Computed values

At the DFT (r2SCAN) level, Pd (space group Fm-3m) shows a C44 of 65.23 GPa. When it is measured, the C44 is 71.7 GPa (single crystal).
At the DFT (r2SCAN) level, RuCo₂Ni (space group P-6m2) shows a calculated band-gap energy of 0.00 eV.
According to PET-OMAD-S (machine-learned potential), SiC (space group Imm2) has a volume per atom of 10.6 Å³ per atom. In experiments on SiC (R3m), the volume is 10.33 Å³/atom (diffraction).
At the revPBE level, HfTi₃C₄ (space group C2/m) shows a N(E) within ~0.2 eV of E_F of 0.146 states/eV per atom.
At the DFT (r2SCAN) level, Ta₄NbVN₆ (space group P-6) (under 5 GPa pressure) shows a N(E) within ~0.4 eV of E_F of 0.160 states/eV per atom.
At the r²SCAN+D3(BJ)-ATM level, TaZrCN (space group P3m1) (uniaxial strain ∥ [1-100]: -1.2%) shows a volume per atom of 11.8 Å³ per atom.
At the MACE-MPA-0 (machine-learned potential) level, Ga₂AlN₂P (space group P3m1) shows a formation energy from the elements of -0.54 eV per atom.
At the PET-OMat-S+D3(BJ) (machine-learned potential) level, Ga₂TeSe (space group R3m) shows a modulus of rigidity (Hill average) of 16.76 GPa, an aggregate Young's modulus Y (VRH) of 42.16 GPa, a C11 of 78.12 GPa, a C12 of 21.72 GPa, a C13 of 11.50 GPa and a C33 of 36.44 GPa.
At the DFT-PBE level, Nb2WTiO8 (space group Pm) (+0.8% biaxial strain in the (001) plane) shows a volume per atom of 11.6 Å³ per atom.
According to PW91, a two-dimensional (2D) nanosheet of TiSe₂ (+1.2% in-plane biaxial strain) has a work function of 5.42 eV.
According to HSE06@PBE, Sr₂NCl (space group R-3m) has a calculated direct gap E_g,dir of 3.015 eV.
According to RPBE, Ni₄TiPbO₈ (space group F-43m) (same cell size and shape as Ni₄TiGeO₈) has a largest on-site spin moment of 1.484 μB.
According to WC, cubic perovskite SrSnO₃ has a calculated band-gap energy of 0.78 eV. In experiments on SrSnO3 (orthorhombic perovskite, Pnma), the band gap is 4.27 eV (indirect).
At the DFT-PBEsol level, TaNbRu6 (space group P4/mmm) (+1.5% biaxial strain in the (100) plane) shows a volume per atom of 14.5 Å³ per atom.
According to DFT-PBE, TaMnNiAl (space group F-43m) has a density ρ of 9.969 g/cm^3, a ⟨d_NN⟩ of 2.591 Å, an a-axis lattice constant of 5.984 Å and an average distance from the Ni site to its 8 nearest neighbors of 2.591 Å.
According to DFT-PBE, monoclinic AlNbO₄ ((001)-plane biaxial strain: -4.5%, cell clamped out of plane) has an energy relative to the unstrained structure of 73.06 meV/atom and an average in-plane stress (tensile positive) of -23.84 GPa.
According to DFT (LDA), LiRuSc₂ (space group Fm-3m) has a formation energy from the elements of -0.39 eV per atom.
At the DFT-PBE level, As₄OSe₄Te (space group Cm) (same cell size and shape as Sb₄OSe₄Te) shows a calculated band-gap energy of 0.00 eV.
According to GLLB-SC, ScGaAl₂N₄ (space group P-42m) (under +2.25% shear between [001] and [100]) (remark: doubtful) has a hole effective mass m_h* harmonically averaged over directions of 1.946 m_0.
At the PET-OMat-S (machine-learned potential) level, TaCo₂ (space group Fd-3m) ((111)-plane biaxial strain: +1%, cell clamped out of plane) shows an energy relative to the unstrained structure of 3.869 meV/atom and an average in-plane stress (tensile positive) of 4.762 GPa.
At the PET-OMat-S (machine-learned potential) level, TaNbCN (space group Pmm2) (+1.2% biaxial strain in the (010) plane) shows a lowest optical phonon frequency at Γ (imaginary shown as negative) of 162.0 cm⁻¹.
At the PET-MAD-S 1.6 (machine-learned potential) level, YGaSc₂B₂N₆ (space group C2) (under 2 GPa pressure) shows a volume per atom of 11.9 Å³ per atom.
According to DFT-PBE, Ba₂InNbO₆ (space group P4/mmm) (under biaxial strain of +1% in the (001) plane) has an energy relative to the unstrained structure of 2.323 meV/atom and an average in-plane stress (tensile positive) of 2.755 GPa.
At the DFT-PBE level, La₂TiScO₆ (space group R-3) shows a largest on-site spin moment of 0.674 μB.